{"formula": "Na2ZrSe3", "sg": "C2/m", "case": "(010) face, 12.0 Å thick layer", "xc": "MACE-MPA-0+D3(BJ) (machine-learned potential)", "surface energy [J/m2]": 0.9}
{"formula": "Cr2Pd6Ni", "sg": "Fmmm", "xc": "PET-OMat-S (machine-learned potential)", "remark": "not the ground state", "cell volume per atom [Å³/atom]": 14}
{"formula": "MgCd2HgTe4", "sg": "P3m1", "case": "(11-20) face, 6.9 Å thick layer", "xc": "PBEsol", "valence band maximum below the vacuum level [eV]": 5.5}
{"formula": "L12 VCo3", "xc": "r2SCAN+SOC", "average DOS within approximately ±0.4 eV of the Fermi level [states/eV per atom]": 0.817}
{"formula": "FeCr2Te4", "sg": "C2/m", "case": "Sb substituting for Te (5-fold site), 1 in 16", "xc": "PBEsol", "average DOS within approximately ±0.4 eV of the Fermi level [states/eV per atom]": 0.667, "near-EF spin polarization [%]": 21.05, "total magnetic moment per cell [μ_B]": 23.9, "highest spin magnetic moment among all atomic sites [μ_B]": 2.929}
{"formula": "Ba2Sr2Ca3", "sg": "P-1", "case": "(010) face, 17.0 Å thick layer", "xc": "SOGGA", "workfunction [eV]": 2.6}
{"formula": "PbRu2ZrO6", "sg": "R3", "xc": "MS-PBEl", "average DOS within approximately ±0.4 eV of the Fermi level [states/eV per atom]": 0.449, "near-EF spin polarization [%]": -62.05, "highest spin magnetic moment among all atomic sites [μ_B]": 0.751}
{"formula": "CuSnBiTe3", "sg": "P2_1/m", "xc": "r2SCAN+SOC", "average DOS within approximately ±0.4 eV of the Fermi level [states/eV per atom]": 0.250}
{"formula": "Mg3Si2", "sg": "P4_32_12", "xc": "PBEsol", "formation energy per atom [eV/atom]": 0.0}
{"formula": "Hg5ZnSeTe5", "sg": "P1", "xc": "r²SCAN", "length of lattice vector a [angstrom]": 4.533, "b [angstrom]": 9.091, "lattice constant c [angstrom]": 10.21}
{"formula": "InAl3As2Sb2", "sg": "R3m", "case": "(11-20) face, 6.4 Å thick layer", "xc": "HSE06", "surface energy [J/m2]": 0.6}
{"formula": "In8PAs7", "sg": "Pmm2", "case": "Se(As) (site 5 of 5), 1 of 14 replaced", "xc": "r2SCAN+rVV10", "substitutional energy [eV]": 0.1}
{"formula": "CdZnO2", "sg": "Pna2_1", "case": "(100) face, 14.7 Å thick layer", "xc": "vdW-DF-cx", "CBM depth below vacuum [eV]": 5.0}
{"formula": "LiLa2CuO2S2", "sg": "P-4m2", "case": "Mg(Cu), 1 of 4 replaced", "xc": "PBEsol+D3(BJ)", "remark": "doubtful: it includes the strain energy of another functional's geometry", "substitutional energy [eV]": 0.3}
{"formula": "ScBiO4", "sg": "Cmmm", "case": "Hf(Sc), 1 of 4 replaced", "xc": "r²SCAN", "remark": "doubtful", "substitutional energy [eV]": -1.3}
{"formula": "NiNb2S6", "sg": "C2/m", "case": "atomically thin sheet, 2-layer slab", "xc": "LDA", "cleavage energy Ecl [J/m2]": 0.3}
{"formula": "TaNbWMo3", "sg": "P2_1/m", "case": "(001) face, 8.5 Å thick layer", "xc": "r²SCAN", "surface energy [J/m2]": 3.5}
{"formula": "KNa2Au3AsP", "sg": "R3m", "xc": "PET-OMAD-S+D3(BJ) (machine-learned potential)", "VRH shear modulus G [GPa]": 17.39, "isotropic Young's modulus in the Voigt–Reuss–Hill (VRH) scheme [GPa]": 45.84, "maximum phonon frequency at Γ (simulation cell) [cm-1]": 351.3, "mixing enthalpy with respect to R-3m KNa2Au3As2 and R-3m KNa2Au3P2 [meV atom⁻¹]": 0.940, "polycrystalline Poisson's ratio ν (Hill average)": 0.318, "polycrystalline longitudinal sound velocity [km s⁻¹]": 2.940}
{"formula": "BaSrPt2Ga2", "sg": "P-3m1", "case": "La substituting for Ba, 1 in 4", "xc": "PBEsol", "average DOS within approximately ±0.4 eV of the Fermi level [states/eV per atom]": 0.647}
{"formula": "Sr2CaAu", "sg": "Pnma", "case": "(110) face, 9.4 Å thick layer", "xc": "SevenNet-0 (machine-learned potential)", "surface energy [J/m2]": 0.3}
{"formula": "Cd4ZnHgS3Te3", "sg": "Cm", "xc": "PET-OMAD-S (machine-learned potential)", "formation energy per atom [eV/atom]": -0.4}
{"formula": "scheelite-type CaMoO4", "sg": "I41/a", "case": "Ti substituting for Mo, 1 in 8", "experiment": "undoped CaMoO4 (tetragonal scheelite, I41/a): band gap = 4.5 eV (single crystal, optical absorption)", "xc": "HSE06", "remark": "doubtful: the run may have ended in a false, metastable or unconverged electronic or spin state", "calculated largest energy gap near the Fermi level [eV]": 3.224, "calculated E_gap (HOMO-LUMO) [eV]": 0.000, "highest spin magnetic moment among all atomic sites [μ_B]": 0.426}
{"formula": "Ti4TaCo3", "sg": "P4/mmm", "xc": "r²SCAN", "average DOS within approximately ±0.4 eV of the Fermi level [states/eV per atom]": 1.050}
{"formula": "tolovkite (IrSbS)", "case": "(001) face, 12.1 Å thick layer", "xc": "TASK", "CBM depth below vacuum [eV]": 4.1}